Computed values

Ti$_3$SbN (space group Cmcm)
functional: DFT-r2SCAN
N quadrupolar coupling constant C$_Q$ (absolute value): 0.420 MHz
highest zero-field quadrupole resonance frequency of the N nuclei: 0.410 MHz

Zn$_3$PtNi$_4$ (space group Pmma)
functional: DFT-r2SCAN
bulk resistivity times mean free path along the axis where the product is largest: 15.2 ×10⁻¹⁶ Ω m²
transport spin polarisation: 33 %

CuCoLa$_2$ (space group P4/mmm)
functional: DFT-r2SCAN
n(La 5d) per atom summed over filled states: 2.4
occupied La 5d band center relative to the Fermi level: -1.96 eV
n(La 4f) per atom summed over filled states: 0.2
occupied La 4f band center relative to the Fermi level: -1.40 eV
n(Co 3d) per atom summed over filled states: 7.8
occupied Co 3d band center relative to the Fermi level: -1.98 eV

In$_2$AgLa (space group Cmcm)
functional: DFT-r2SCAN
partial DOS of La 5d states at E$_F$ per eV and La atom: 1.01
partial DOS of La 4f states at E$_F$ per eV and La atom: 0.083
partial DOS of Ag 4d states at E$_F$ per eV and Ag atom: 0.072
partial DOS of In 5s states at E$_F$ per eV and In atom: 0.026
partial DOS of In 5p states at E$_F$ per eV and In atom: 0.45

Cu$_2$AgBaF$_8$ (space group I$\bar{4}$)
functional: r²SCAN+U
average net Bader charge per Ag atom: 1.08 e
average net Bader charge per Ba atom: 1.76 e
average net Bader charge per Cu atom: 1.43 e
average net Bader charge per F atom: -0.71 e

BiAgCa (space group P6$_3$mc)
functional: r²SCAN+rVV10
ratio of bulk to shear moduli (K/G): 1.86
v$_l$: 3.45 km s⁻¹
v$_t$: 1.93 km s⁻¹
Debye sound velocity v$_D$: 2.15 km s⁻¹
θ$_D$: 216 K
minimal lattice thermal conductivity (k$_{min}$): 0.46 W/m·K
lab value: Debye temperature = 185 K (single crystal, calorimetric, low-temperature Cp/T fit with T^3 and T^5 terms)

InCa$_4$O$_5$ (space group I4/m)
functional: DFT-r2SCAN
modulus of elasticity in shear: 66.4 GPa
elastic modulus: 167 GPa
Poisson's ratio σ: 0.26
ρ: 4.20 g/cc
incompressibility K: 116 GPa
universal anisotropy index (5G_V/G$_R$ + K$_V$/K$_R$ − 6): 0.02

Ag$_5$Ge$_2$O$_6$ (space group P$\bar{3}$1m)
functional: DFT-r2SCAN
remark: metallic, and in good metals electrons carry most of the heat
ratio of bulk to shear moduli (K/G): 3.21
v$_l$: 5.26 km s⁻¹
v$_t$: 2.47 km s⁻¹
Debye sound velocity v$_D$: 2.78 km s⁻¹
θ$_D$: 357 K
minimal lattice thermal conductivity (k$_{min}$): 1.1 W/m·K

As2Se (space group P-3m1)
functional: r²SCAN+rVV10
average net Bader charge per As atom: 0.21 e
average net Bader charge per Se atom: -0.42 e

Au$_2$La$_2$Sb (space group P4/mbm)
functional: r²SCAN+rVV10
Sb quadrupolar coupling constant C$_Q$ (absolute value): 356 MHz
highest zero-field quadrupole resonance frequency of the Sb nuclei: 107 MHz

Bi$_2$Ti$_7$ (space group P$\bar{6}$2m)
functional: DFT-r2SCAN
d ln μ/d ln V of the magnetic moment μ: 7.51
incompressibility K: 89.8 GPa

Zn$_4$CuNi$_2$ (space group I4/mmm)
functional: DFT-r2SCAN
interband ε$_2$ at 3 eV: 11
interband ε$_2$ at 5 eV: 6.0